Simulation summary

Task: estimate the r2SCAN+rVV10 result for Au2F8Pd in C2/m.
Answer: calculated smallest direct gap 0.59 eV and bandgap calculated with spin–orbit coupling (SOC) 0.33 eV

Task: estimate the hybrid DFT (HSE06) result for AgCl6ThTl in P-31c.
Answer: calculated smallest direct gap 4.99 eV, bandgap calculated with spin–orbit coupling (SOC) 4.58 eV and calculated smallest same-k valence-to-conduction gap with SOC 4.58 eV

Task: estimate the hybrid DFT (HSE06) result for NiInHfSe3 in Cmcm.
Answer: calculated smallest direct gap 0.89 eV

Q: What does hybrid DFT (HSE06) give for Cs3BiBr6 in P42/m?
A: The calculated smallest direct gap is 4.35 eV, the bandgap calculated with spin–orbit coupling (SOC) is 3.22 eV and the calculated smallest same-k valence-to-conduction gap with SOC is 3.30 eV.

Q: What does r2SCAN+U+rVV10 give for Cl6Fe2LiRb in P1?
A: The calculated smallest direct gap is 2.96 eV.

Task: estimate the DFT (r2SCAN) result for Cd3O11RbV3 in P2_1/c.
Answer: calculated smallest direct gap 3.41 eV

Task: estimate the hybrid DFT (HSE06) result for CsMnP2S7 in C2.
Answer: calculated smallest direct gap 0.87 eV

Q: What does hybrid DFT (HSE06) give for NbO8Ti3 in Cmc2_1?
A: The calculated smallest direct gap is 1.11 eV.

Q: What does hybrid DFT (HSE06) give for C12H8Cl2CoN4 in Fdd2?
A: The calculated smallest direct gap is 3.50 eV.

Q: What does hybrid DFT (HSE06) give for Ba3MnO9Ru2 in P-3m1?
A: The calculated smallest direct gap is 1.94 eV.

Task: estimate the hybrid DFT (HSE06) result for Cs2MnSe2 in Ibam.
Answer: calculated smallest direct gap 3.43 eV

Q: What does hybrid DFT (HSE06) give for AgIO6Pd in P-31c?
A: The calculated smallest direct gap is 2.12 eV, the bandgap calculated with spin–orbit coupling (SOC) is 1.92 eV and the calculated smallest same-k valence-to-conduction gap with SOC is 2.08 eV.

Task: estimate the hybrid DFT (HSE06) result for Cl6GeSr2 in P2_1/c.
Answer: calculated smallest direct gap 4.67 eV and bandgap calculated with spin–orbit coupling (SOC) 4.55 eV

Q: What does hybrid DFT (HSE06) give for cubic caesium silver bismuth bromide?
A: The calculated smallest direct gap is 3.20 eV, the bandgap calculated with spin–orbit coupling (SOC) is 1.75 eV and the calculated smallest same-k valence-to-conduction gap with SOC is 2.37 eV.
As measured, it has a band gap of 2.19 eV (double perovskite). As measured, Cs2AgBiBr6 (Fm-3m) has a smallest direct gap of 2.5 eV (film, optical absorption).

Q: What does hybrid DFT (HSE06) give for Br6FeRb2Sn in Immm?
A: The calculated smallest direct gap is 2.72 eV and the bandgap calculated with spin–orbit coupling (SOC) is 2.57 eV.

Q: What does r2SCAN+U+rVV10 give for K3NaFeCl6 in C2/c?
A: The calculated smallest direct gap is 3.26 eV.

Task: estimate the hybrid DFT (HSE06) result for Ag2LaO2PuSe2 in P4mm.
Answer: calculated smallest direct gap 1.94 eV

Task: estimate the hybrid DFT (HSE06) result for CsMoO2F3 in Imma.
Answer: calculated smallest direct gap 5.18 eV and bandgap calculated with spin–orbit coupling (SOC) 5.13 eV

Q: What does hybrid DFT (HSE06) give for Br4H2Mn in P-1?
A: The calculated smallest direct gap is 4.23 eV.

Q: What does hybrid DFT (HSE06) give for Cr2O13V4 in P2_1/c?
A: The calculated smallest direct gap is 3.46 eV.
Experimentally, Cr2O13V4 (P21/c) has a band gap of 2.52 eV (film, UV-vis spectroscopy).

Task: estimate the hybrid DFT (HSE06) result for KDyP4O12 in C2/c (remark: 4f levels left out).
Answer: calculated smallest direct gap 7.47 eV

Q: What does hybrid DFT (HSE06) give for SiSe2 in P21/c?
A: The calculated smallest direct gap is 3.25 eV and the bandgap calculated with spin–orbit coupling (SOC) is 3.24 eV.
Experimentally, SiSe2 (phase not stated) has a band gap of 2.4 eV.

Task: estimate the hybrid DFT (HSE06) result for KO8Os2Rb in I-4m2.
Answer: calculated smallest direct gap 1.59 eV

Q: What does hybrid DFT (HSE06) give for CuIS3 in P1?
A: The calculated smallest direct gap is 2.65 eV, the bandgap calculated with spin–orbit coupling (SOC) is 2.25 eV and the calculated smallest same-k valence-to-conduction gap with SOC is 2.55 eV.